Simulation summary

According to PET-MAD, in a cluster expansion on structures that the potential relaxed and DFT didn't, tetradymite-type Bi2Te2Se (pair: Se Te) (remark: or higher) has a complete disordering temperature (MLIP-based cluster expansion) of 4000 K.
At the r2SCAN meta-GGA level, α-AlF3 shows a high-frequency dielectric constant ε_∞ of 1.96.
When TiSi2 (orthorhombic, Fddd) is measured, the formation enthalpy is -42.9 kcal/mol. At the r2SCAN meta-GGA level, C49-TiSi2 shows a formation energy of -0.5 eV atom⁻¹.
According to r2SCAN meta-GGA, Ca2Ni2GaC [Immm] has a V/N of 18 Å3/atom.
According to r2SCAN meta-GGA, Mg2Pd [Pnma] has a net magnetization of 0.0 μ_B/atom.
At the r2SCAN meta-GGA level, Al1 Re1 Si1 [No. 129] shows a theoretical smallest direct band-gap energy E_g,dir of 1.31 eV.
Experiment gives Sr2CuO3 (Immm) an ordered moment of 0.06 μB (orthorhombic chain cuprate, single crystal, for Cu, muon spin rotation and neutron diffraction). According to r²SCAN+rVV10, Sr2CuO3 [Immm] has a largest atom-resolved magnetic moment of 0.46 Bohr magnetons, a μ_0M_s of 0.00 T and a ferromagnetic stabilization energy relative to the lowest competing magnetic order of -74 meV per magnetic atom.
According to HSE06 hybrid DFT, tetragonal NaBH4 [No. 137] has a theoretical smallest direct band-gap energy E_g,dir of 7.67 eV.
At the r2SCAN meta-GGA level, B2 Rh3 Y1 [No. 191] shows a V/N of 13 Å3/atom.
According to DFT (PBEsol), Ga2 Pd1 Y1 [No. 63] has a maximum-to-minimum directional resistivity ratio of 1.10, a smallest principal value of the phonon-limited resistivity tensor at 300 K of 22.93 micro-ohm cm, a square-wire resistivity ρ (w = 8 nm, T = 300 K) of 38.7 micro-ohm cm, a τ_Drude(300 K) of 11.1 fs, an unscreened plasma energy ħω_p calculated with the PBEsol functional of 4.26 eV and a ρ_ph(77 K) from Ziman's resistivity formula of 4.31 micro-ohm cm.
According to r²SCAN with independent particles and vdW-DF-cx's gap, where absorption reaches 1 per μm, β-GaSe [No. 194] has a photon energy at which the absorption coefficient reaches 1 μm⁻¹ of 1.53 eV.
Measurements on LiTaO3 (R3c) find a size of the birefringence of 0.006 (single crystal, at 589 nm) and a refractive index of 2.18 (at 633 nm, zero field). According to HSE06, of the electrons alone, at long wavelengths, LiTaO3 [R-3c] has a Δn of 0.073 and a refractive index n of 2.130.